cubic Tm2O3 | r²SCAN | shear modulus of elasticity: 75 GPa | modulus of elasticity: 196 GPa [measured: shear modulus 69.4 GPa (on a polycrystal), Young's modulus 185 GPa (polycrystal, compiled measured moduli)]